How well do first-principles methods describe C12H22CoO6 (P-1)?

### Volume
| source | value | notes |
|---|---|---|
| r2SCAN+rVV10 | 8.48 Å³/atom | calculated |
| lab | 9.69 Å³/atom | 295 K, diffraction |